Computed values

PBE gives half-Heusler MnCoSb in F-43m a lowest zone-center optical phonon frequency (negative if imaginary) of 187.2 cm-1.

r2SCAN gives Cd3ZnS4 in Cm a lattice parameter along the a axis of 15.06 angstrom, a lattice parameter b of 4.060 angstrom, a c lattice constant of 7.065 angstrom, a volumetric mass density of 4.613 g/cm³, a mean NN distance of 2.441 angstrom and a conventional-cell β of 117.8 degrees.

PET-MAD-S 1.6 (machine-learned potential) predicts that R8 Si in R-3 (-2% biaxial strain in the (0001) plane) (remark: without LO-TO splitting) has a top zone-centre optical mode of 505 cm-1. In experiments on unstrained Si (diamond cubic, Fd-3m), the highest zone-centre phonon is 520.4 cm⁻¹ (Raman spectroscopy).

r2SCAN predicts that B1 ScS (+3% biaxial strain in the (111) plane) has an electronic DOS in a window of about ±0.2 eV centered on the Fermi energy of 0.519 states/eV per atom, a Fermi velocity averaged over the Fermi surface of 7.198 10⁵ m/s, a ΔE vs. the undeformed cell of 14.57 meV/atom and a mean in-plane normal stress in the tension-positive convention of 4.513 GPa.

PET-OMAD-S (machine-learned potential) gives Cd3Hg3S5Se in P3m1 (-2% biaxial strain in the (0001) plane) a ΔE vs. the undeformed cell of 5.811 meV/atom and a mean in-plane normal stress in the tension-positive convention of -1.827 GPa.

GFN1-xTB (tight binding) predicts that Ga3Al3As5Sb in P3m1 has an average volume per atom of 23.6 Å^3/atom.

PBE predicts that V2Se3Te in P3m1 has an electronic DOS in a window of about ±0.4 eV centered on the Fermi energy of 0.617 states/eV per atom, a spin polarization ratio near the Fermi energy of -5.24 % and a largest local magnetic moment (spin contribution) of 0.729 Bohr magnetons.

PBEsol gives In3AlN4 in Cm a lattice parameter along the a axis of 12.58 angstrom, a lattice parameter b of 3.417 angstrom, a c lattice constant of 5.938 angstrom, a volumetric mass density of 6.290 g/cm³, a mean NN distance of 2.021 angstrom and a conventional-cell β of 117.9 degrees.

AM05 predicts that Sr2Co5Cd5 in P-6m2 (on the lattice of Sr2Pt5Cd5) has a magnetic moment per atom of 0.60 Bohr magnetons per atom.

LDA gives Zn2Hg2Se3Te in Pm (-1.2% uniaxial strain along [100]) a ΔE vs. the undeformed cell of 0.830 meV/atom and a uniaxial stress σ (positive in tension) of -0.821 GPa.

r2SCAN gives Cd8Se3Te5 in Pm (Pm order with 54% unlike pairs) a volumetric mass density of 5.617 g/cm³, a mean NN distance of 2.732 angstrom, a lattice parameter along the a axis of 7.832 angstrom, a lattice parameter b of 4.532 angstrom, a c lattice constant of 15.01 angstrom and a conventional-cell β of 100.2 degrees.

SCAN gives Ta2WCN2 in Pm a theoretical band gap Eg of 0.00 eV.

PBE gives PtNi2 in I4/mmm (-1.6% uniaxial strain along [110]) a magnetic moment per atom of 0.55 Bohr magnetons per atom.

optB88-vdW predicts that AlPS4 in I-4 has a theoretical direct band gap of 2.407 eV.

HSE06@PBE gives a sheet of GeBi2Te4 (+0.8% biaxial strain in its plane) a theoretical direct band gap of 1.049 eV.

PBEsol predicts that Co3Cu4 in R-3m (+2% biaxial strain in the (0001) plane) has a lattice parameter along the a axis of 2.517 angstrom, a c lattice constant of 43.00 angstrom, a volumetric mass density of 9.104 g/cm³, a mean NN distance of 2.506 angstrom, a shortest Co nearest-neighbour distance of 2.504 angstrom and a longest Co bond length in the first coordination shell of 2.517 angstrom.